DFT results

Crystal	Symmetry	Case	Theory	Remark	Work function Φ [eV]	experiment
YLaC2I2	Cm, #8	two-dimensional (2D) nanosheet, 2 layers thick	WC	doubtful	4.6	-
In2Mg	-	(010)-oriented film, film thickness ca. 9 Å, Miller indices {001} in the underlying tetragonal lattice, Cd substitution at the outermost In positions	DFT-r2SCAN	-	3.8	-
CdGeSe3	R3m, #160	two-dimensional (2D) nanosheet, 2 layers thick	rVV10	doubtful	6.4	-
potassium(001) surface	Im-3m, #229	15.6 Å thick film	DFT-r2SCAN	-	2.2	K (Im-3m): work function 2.3 eV